First-principles data

Rb2CuCl4 (No. 64) by revPBE+D3 => formation energy -1.47 eV per atom
columbite-type NiNb2O6 by LDA => formation energy -2.52 eV per atom
Ba3NiTa2O9 (No. 164) by revPBE+D3 => formation energy -2.70 eV per atom
Hg2SO4 (No. 13) by HSEsol => formation energy -1.06 eV per atom [expt.: formation enthalpy -740 kJ/mol (298.15 K, CODATA evaluation of measurements)]
ZrI3 (Pmmn) by LAK => formation energy -1.06 eV per atom [expt.: ZrI3 (phase not stated): formation enthalpy -397.48 kJ/mol (298 K)]
rock-salt PbTe (Fm-3m) by GGA-PBE => formation energy -0.41 eV per atom [expt.: formation enthalpy -73.2 kJ/mol, or -0.379 eV/atom (B1, 298 K)]
Cr3B4 (No. 71) by r²SCAN => formation energy -0.39 eV per atom [expt.: formation enthalpy -281.2 kJ/mol, or -0.4163 eV/atom (orthorhombic, 298 K)]
bismite (Bi2O3) by r²SCAN0 => formation energy -1.18 eV per atom [expt.: formation enthalpy -577 kJ/mol (298 K)]
GdPd3 (No. 221) by vdW-DF-cx => formation energy -0.86 eV per atom [expt.: formation enthalpy -319 kJ/mol (powder, direct synthesis calorimetry)]
ZrCl4 (No. 13) by PET-MAD (a learned potential that was trained on r²SCAN), at its own relaxed structure and not DFT's => formation energy -2.11 eV per atom [expt.: formation enthalpy -233 kcal/mol (298 K)]
monoclinic NiP2 by vdW-DF3-opt2 => formation energy -0.40 eV per atom [expt.: formation enthalpy -40 kcal/mol, or -0.578 eV/atom (298 K)]
L21 Pd2TiIn by B3LYP => formation energy -0.64 eV per atom
211 MAX phase Ta2AlC by LAK => formation energy -0.56 eV per atom
Pb2MnO4 (No. 114) by r²SCAN0 => formation energy -1.47 eV per atom
alpha-MoSi2 by AM05 => formation energy -0.66 eV per atom [expt.: formation enthalpy -131.4 kJ/mol, or -0.454 eV/atom (298 K)]
Zr2SnC MAX phase by SCAN => formation energy -0.91 eV per atom